Calculated properties

| formula | symmetry | system | theory | remark | ω_max(Γ) [cm⁻¹] | observed |
|---|---|---|---|---|---|---|
| uranium silicide (USi3) | Pm-3m | +1.5% biaxial strain in the (001) plane, other dimensions held | PET-OMat-S (machine-learned potential) | without LO-TO splitting | 316 | - |
| Mn8FeCoZn2 intermetallic | I4/mmm | - | DFT (PBEsol) | not the ground state; doubtful; without LO-TO splitting | 272 | - |
| In2Al4N3P3 | P3m1 | - | PET-OMat-S (machine-learned potential) | without LO-TO splitting | 709 | - |
| titanium tin tantalum oxide (TiSn2TaO6) | Fm-3m | - | SevenNet-0 (machine-learned potential) | without LO-TO splitting | 814 | - |
| Sc2SbS | R-3m | - | DFT-LDA | without LO-TO splitting | 324 | - |
| Ir2CuAl intermetallic | P4/mmm | - | DFT (PBEsol) | without LO-TO splitting | 325 | - |
| AlTa2W8 intermetallic | C2/m | - | PET-MAD-S 1.6 (machine-learned potential) | without LO-TO splitting | 286 | - |
| MgPd2Ag intermetallic | Fm-3m | - | EAM (force field) | without LO-TO splitting | 312 | - |
| PtSiS | Pca21 | - | MACE-MPA-0 (machine-learned potential) | without LO-TO splitting | 359 | - |
| BiVSe4 | Pnna | - | SevenNet-l3i5 (machine-learned potential) | without LO-TO splitting | 237 | - |
| Ti5MnRh4 | P4/mmm | - | DFT (PBEsol) | without LO-TO splitting | 345 | - |
| barium gold zinc germanide (BaAuZn2Ge) | I4mm | - | MACE-MPA-0 (machine-learned potential) | without LO-TO splitting | 155 | - |
| V2Pt3 intermetallic | Cmcm | - | PET-OMat-S (machine-learned potential) | without LO-TO splitting | 239 | - |
| Nb3TaTi4 intermetallic | P4/mmm | - | DFT (PBEsol) | without LO-TO splitting | 218 | - |
| potassium sodium zinc fluoride (K2NaZnF6) | I4/m | - | DFT (PBEsol) | without LO-TO splitting | 463 | - |
| copper sulfide (CuS2) | R-3m | - | DFT-LDA | without LO-TO splitting | 293 | CuS2 (Pa-3): highest zone-centre phonon 512 cm⁻¹ (powder, Raman scattering in a diamond anvil cell) |
| CdGa2AsPO7 | R3 | - | SevenNet-0+D3(BJ) (machine-learned potential) | without LO-TO splitting | 890 | - |
| ScMnBr5 | C2/c | - | DFT (r2SCAN) | without LO-TO splitting | 258 | - |
| HfNiSi3 | Cmmm | - | DFT (PBEsol) | without LO-TO splitting | 526 | - |
| Ag4In3 intermetallic | I4/mmm | - | MACE-MPA-0 (machine-learned potential) | without LO-TO splitting | 135 | - |
| TiAgGe2 | P4/nmm | - | hybrid DFT (HSE06) | without LO-TO splitting | 244 | - |
| Cd2Zn3Te2O3 | P1 | - | DFT (PBEsol) | without LO-TO splitting | 498 | - |
| magnesium molybdenum oxide (MgMoO4) | C2/c | - | r²SCAN+rVV10 | without LO-TO splitting | 938 | - |
| NdBiSbO4Br | I4/mmm | - | MACE-MPA-0 (machine-learned potential) | without LO-TO splitting | 526 | - |